β-Ca3Al2N4: theory against experiment

Volume. Calculations give 13.12 Å³/atom with r2SCAN+rVV10, 13.52 Å³/atom with GGA-PBE, 13.09 Å³/atom with PET-MAD-S 1.6+D3(BJ) (machine-learned potential), 13.23 Å³/atom with HSE06 hybrid DFT, 13.56 Å³/atom with PET-OMat-S (machine-learned potential) and 13.25 Å³/atom with r2SCAN meta-GGA. In the lab it is 13.42 Å³/atom (293 K, diffraction).